Simulation summary

| Compound | Space group | System | observed | Method | Result |
|---|---|---|---|---|---|
| BiIn2O3ClF2 | Pbcm | (100) surface | - | r²SCAN+rVV10 | ionization potential 7.8 eV |
| Ta2O5 | Pnma | - | Ta2O5 (Pmmm): volume 12.73 Å³/atom (diffraction) | r²SCAN | volume 14 Å³ per atom |
| Ti3Pt2C2 | R-3m | - | - | r²SCAN | bulk modulus 218 GPa |
| K15Ga7Al8O28(NH2)F3 | P1 | - | - | HSE | net magnetic moment 0.0 μB per atom |
| Lu2O2Se | P63/mmc | - | - | r²SCAN+rVV10 | density 9.54 g/cm³; energy above competing phases -88 meV/atom; cohesive energy 6.92 eV/atom |
| Cr2TiO8 | P213 | - | - | r²SCAN+rVV10 | volume 14 Å³ per atom |
| WO3 | Pnma | - | WO3 (P21/c): smallest direct gap 3.5 eV (direct optical gap, photoelectrochemical), band gap 2.7 eV (n-type); WO3 (γ, monoclinic, distorted ReO3 type, P21/c): density 7.21 g/cm³ (295 K) | HSE | computed least direct gap 3.00 eV; computed band gap with spin-orbit coupling 2.87 eV; density 7.00 g/cm³ |
| caesium-I | - | no spin | Cs (Im-3m): volume 111.66 Å³/atom (78 K, diffraction) | r²SCAN+rVV10 | volume 117 Å³ per atom |
| KHf4Zr2N7 | R-3m | - | - | r²SCAN | volume 13 Å³ per atom |
| SbAsTe3 | R3m | - | - | evGW0 | computed band gap 0.3 eV |
| ZrZnGa2 | P42/mmc | (111) surface | - | r²SCAN | work function 4.1 eV |
| Bi4Ge3O12 | I-43d | - | volume 15.34 Å³/atom (diffraction) | GGA-PBEsol | volume 15 Å³ per atom |
| CsSc16Te20 | P-6m2 | - | - | r²SCAN+rVV10, from the elastic constants | longitudinal sound speed of a polycrystal 2.86 km/s; shear sound speed of a polycrystal 1.58 km/s; Debye temperature from the elastic constants 152 K |
| CuAu-type NiPt | - | neutral Pt vacancy | - | r²SCAN | change of the net moment by a vacancy -0.32 μB |
| Cs2BeO2 | I4/mmm | - | - | r²SCAN | formation energy -1.9 eV per atom |
| Al3BN4 | Pc | - | - | r²SCAN | density 3.19 g/cm³; cohesive energy 5.86 eV/atom |